tantalum oxide Ta2O5 in C2/m by MACE-MPA-0 (machine-learned potential) => volume per atom 13.8 A^3/atom; vs measured: Ta2O5 (Pmmm): volume = 12.73 Å³/atom (diffraction)
NbCr3C4 in C2/m, (100) surface, 9.6 Å film by PBE => theoretical E_gap 0.00 eV
CuPt-ordered In2PAs(11-20), thickness t = 8.5 Å by SCAN (remark: doubtful: it includes the strain energy of another functional's geometry) => surface energy 0.61 J/m²
MnPdTe2 in P-3m1, (11-20) surface, 8.3 Å film by PBEsol => mean NN distance 2.656 Å, slab thickness between the outermost nuclei 6.428 Å, shortest nearest-neighbor distance 2.606 Å
CSi3 in P3m1, As_Si (next to 1 C), 1/27 substitution by r2SCAN => average DOS within approximately ±0.4 eV of the Fermi level 0.188 states/eV per atom
orthorhombic TlI, 2D slab, 3L by r2SCAN+rVV10 => ionization energy 5.30 eV; vs measured: TlI (Cmcm): ionisation energy = 5.6 eV (photoelectric emission)
hafnium zirconium carbide HfZrC2 in R-3m, Mo_Zr, +1% biaxial strain in the (0001) plane (cubic {111}), 1 in 8 substituted by AM05 => average DOS within approximately ±0.4 eV of the Fermi level 0.215 states/eV per atom
chalcopyrite CuGaSe2(110), thickness t = 9.9 Å by WC => electron affinity 4.07 eV; vs measured: CuGaSe2 (I-42d): electron affinity = 4 eV
NaBiTe2 in R-3m, (11-20) surface, 6.8 Å film by PBE => electron affinity 4.07 eV
Hf3SSe5 in Cm, 2D slab, number of layers: 1 by PBE+D3(BJ) => electron affinity 4.97 eV
hexagonal FeGe in P6/mmm by PET-OMat-S (machine-learned potential) => volume per atom 14.4 A^3/atom; vs measured: FeGe (P213): volume = 12.89 Å³/atom (diffraction)
o-SiP, 2D slab, 2L by optB88-vdW => ionization energy 5.77 eV
hafnium nitride HfN in P63/mmc, (10-10) surface, thickness t = 8.1 Å by PBEsol => E_vac − EF 3.80 eV; vs measured: HfN (Fm-3m): work function = 3.7 eV
lithium aluminum gallium iodide Li2AlGaI8 in I-42m by rev-vdW-DF2 (remark: doubtful: the cell and its end members may not have kept one structure) => mixing energy relative to LiGaI4 and LiAlI4 in the P-4m2 structure -4.085 meV atom⁻¹
magnesium cadmium iodide Mg3CdI8, 2D slab by PBE => ionization energy 6.42 eV
wurtzite AlN(10-10) in P63mc, thickness t = 10.8 Å by HSE06@PBE => theoretical minimum direct band gap 3.929 eV; vs measured: bulk AlN (P63mc): band gap = 6.1 eV
bridgmanite (MgSiO3) in Pnma, (001) surface, 4.7 Å film by LDA => surface energy 1.60 J/m²
SrPd2Ge2 in I4/mmm, (100) surface, 8.7 Å film by PBE => average DOS within approximately ±0.2 eV of the Fermi level 0.573 states/eV per atom
hexagonal La2O3 in P-3m1, N substituting for O (6-fold site), 1 in 18 by PBE => net spin magnetic moment per cell 1 Bohr magnetons
Al2AsSb in P3m1, neutral As vacancy (site 2 of 3), 48-atom cell by LDA => theoretical highest occupied to lowest unoccupied eigenvalue gap 0.000 eV
ZrTiN2 in R-3m by PBE => volume per atom 10.9 A^3/atom
zinc-blende FeN(110) in F-43m, thickness t = 10.5 Å by r2SCAN => E_vac − EF 5.02 eV
gallium aluminum oxide GaAl3O6 in R-3, (11-20) surface, thickness t = 4.8 Å by PBE+D3(BJ) => ionization energy 6.91 eV
titanium chromium carbide TiCrC2 in R-3m, (10-10) surface, thickness t = 5.1 Å by PBEsol (remark: doubtful) => average DOS within approximately ±0.2 eV of the Fermi level 0.687 states/eV per atom